FeZrCl₆ (P3̄1c); PBE; V/N 30.0 Å3/atom [experiment: volume 25.20 Å³/atom (diffraction)]
Cu₂GeSe₃ (copper germanium selenide) (Cc); HSE06; computed direct gap Eg^dir 0.46 eV [experiment: band gap 0.81 eV (300 K, optical absorption edge)]